{"compound": "Mg3TaAu4", "space_group": "P4/mmm, #123", "method": "SCAN", "density of states within about 0.2 eV of the Fermi level [states/eV per atom]": 0.347}
{"compound": "Mg5NiIn", "space_group": "P4/mmm", "system": "+1.5% biaxial strain in the (001) plane, other dimensions held", "method": "DFT (LDA)", "density of states within about 0.2 eV of the Fermi level [states/eV per atom]": 0.409}
{"compound": "CS14", "space_group": "R-3m, #166", "system": "under an applied pressure of 3 GPa", "method": "DFT (LDA)", "volume [Å³ per atom]": 20, "experimental value": "CS14 (R-3m) at ambient pressure: volume 25.30 Å³/atom (diffraction)"}
{"compound": "C10H16N2O3S4", "space_group": "C2/c, #15", "method": "r²SCAN+rVV10", "calculated smallest direct gap [eV]": 3.057}
{"compound": "Tl2CuCl2Br2", "space_group": "I4/mmm, #139", "method": "MACE-MPA-0 (machine-learned potential)", "lowest optical phonon at the zone centre (negative if imaginary) [cm⁻¹]": 24.58}
{"compound": "BaCoSe2O8", "space_group": "R-3, #148", "system": "parallel spins", "method": "optPBE-vdW", "calculated band gap [eV]": 0.6}
{"compound": "Mn2C", "space_group": "Pnnm, #58", "system": "+0.8% uniaxial deformation along [010]", "method": "SCAN", "density of states within about 0.2 eV of the Fermi level [states/eV per atom]": 0.455, "spin polarisation near the Fermi level [%]": -16.72, "largest spin moment on one atom [μB]": 2.750}
{"compound": "L21 MnCo2Sn", "system": "+3% uniaxial deformation along [110]", "method": "DFT-PBEsol", "density of states within about 0.2 eV of the Fermi level [states/eV per atom]": 0.340, "mean Fermi velocity [10⁵ m/s]": 5.215, "spin polarisation near the Fermi level [%]": 78.51, "largest spin moment on one atom [μB]": 3.147, "magnetocrystalline anisotropy (positive for an easy axis) [meV/atom]": 0.012, "magnetocrystalline anisotropy per volume (positive for an easy axis) [MJ/m³]": 0.153, "experimental value": "unstrained MnCo2Sn (L2_1, Fm-3m): ordered moment 3.6 μB (for Mn)"}
{"compound": "FeIr4Mg3", "space_group": "P4/mmm, #123", "method": "DFT (r2SCAN)", "calculated band gap [eV]": 0.0}
{"compound": "RbCrSe2O8", "space_group": "P-3", "system": "spins parallel", "method": "PBEsol+U", "net magnetic moment [μB per atom]": 0.2}
{"compound": "Ca2OS", "space_group": "I-42d, #122", "method": "hybrid DFT (HSE06)", "calculated smallest direct gap [eV]": 4.472}
{"compound": "Al3N2As", "space_group": "I-4m2, #119", "system": "ε_biax = -1.5% in the (001) plane", "method": "DFT-PBEsol", "lowest optical phonon at the zone centre (negative if imaginary) [cm⁻¹]": 127.0}